DFT results

Calculations on SbAs3Se6 [P21/m] with GLLB-SC yield an electron effective mass of 0.26 mₑ.
Calculations on MgCuZn4O6 [P3] with r2SCAN meta-GGA yield a maximum local spin moment of 0.672 Bohr magnetons.
With PET-MAD-S 1.6 (machine-learned potential), we obtain for Cu3Se2 [R32] (at 16 GPa) a volume per atom of 14.5 A^3/atom. Measurements on Cu3Se2 (P-421m) at ambient pressure find a volume of 17.56 Å³/atom (diffraction).
Calculations on Cs2InBiI6 [Fm-3m] with TPSSh yield a calculated Eg^dir of 0.980 eV.